DFT results

## Dy3CoGaS7 [P63, No. 173]
r²SCAN results
remark: 4f moments left out
highest magnetic moment on any atom: 2.40 μB
magnetic polarization J: 0.00 T
energy of the lowest non-ferromagnetic order relative to the ferromagnetic state: -4 meV per magnetic atom

## Gd2PdN2 [I4/mmm, No. 139]
r²SCAN results
highest magnetic moment on any atom: 6.86 μB
magnetic polarization J: 2.09 T
abs((N_↑ − N_↓)/(N_↑ + N_↓)) at EF: 98 %
energy of the lowest non-ferromagnetic order relative to the ferromagnetic state: 0.0 meV per magnetic atom

## GdMg3Ag4 [Im-3m]
r²SCAN results
highest magnetic moment on any atom: 7.24 μB
magnetic polarization J: 0.58 T
abs((N_↑ − N_↓)/(N_↑ + N_↓)) at EF: 18 %
energy of the lowest non-ferromagnetic order relative to the ferromagnetic state: 35 meV per magnetic atom

## CaLa2Al [Cmcm]
r²SCAN results
highest magnetic moment on any atom: 0.04 μB
magnetic polarization J: 0.02 T
abs((N_↑ − N_↓)/(N_↑ + N_↓)) at EF: 8 %
energy of the lowest non-ferromagnetic order relative to the ferromagnetic state: 2 meV per magnetic atom

## Y2ZnMn2N4 [P3m1, No. 156]
r2SCAN+rVV10 results
highest magnetic moment on any atom: 3.51 μB
magnetic polarization J: 0.00 T
energy of the lowest non-ferromagnetic order relative to the ferromagnetic state: -524 meV per magnetic atom

## Cs3MnTe3 [P63/m, No. 176]
PBE results
highest magnetic moment on any atom: 3.68 μB
magnetic polarization J: 0.12 T
abs((N_↑ − N_↓)/(N_↑ + N_↓)) at EF: 100 %
energy of the lowest non-ferromagnetic order relative to the ferromagnetic state: 1 meV per magnetic atom

## barium monoferrite [Ama2, No. 40]
r2SCAN+U results
highest magnetic moment on any atom: 3.66 μB
magnetic polarization J: 0.00 T
energy of the lowest non-ferromagnetic order relative to the ferromagnetic state: -318 meV per magnetic atom
lab value: BaFe2O4 (gamma, stuffed tridymite, orthorhombic Cmc2_1, Cmc21): ordered moment = 3.74 μB (for Fe, 300 K, neutron powder diffraction)

## CoO2 [I4/m]
r²SCAN results
highest magnetic moment on any atom: 0.65 μB
magnetic polarization J: 0.00 T
energy of the lowest non-ferromagnetic order relative to the ferromagnetic state: -3 meV per magnetic atom

## ytterbium dicarbide [I4/mmm, No. 139]
r²SCAN results
highest magnetic moment on any atom: 0.28 μB
magnetic polarization J: 0.07 T
abs((N_↑ − N_↓)/(N_↑ + N_↓)) at EF: 88 %
energy of the lowest non-ferromagnetic order relative to the ferromagnetic state: 0.0 meV per magnetic atom

## TiFe2C [P4/nmm, No. 129]
r2SCAN+rVV10 results
highest magnetic moment on any atom: 2.82 μB
magnetic polarization J: 1.33 T
abs((N_↑ − N_↓)/(N_↑ + N_↓)) at EF: 26 %
energy of the lowest non-ferromagnetic order relative to the ferromagnetic state: 19 meV per magnetic atom

## MnFePt2 [P4/mmm, No. 123]
PBE results
highest magnetic moment on any atom: 3.64 μB
magnetic polarization J: 0.72 T
abs((N_↑ − N_↓)/(N_↑ + N_↓)) at EF: 64 %
energy of the lowest non-ferromagnetic order relative to the ferromagnetic state: -172 meV per magnetic atom

## TiFe [Cmmm, No. 65]
r²SCAN results
highest magnetic moment on any atom: 2.14 μB
magnetic polarization J: 0.18 T
abs((N_↑ − N_↓)/(N_↑ + N_↓)) at EF: 4 %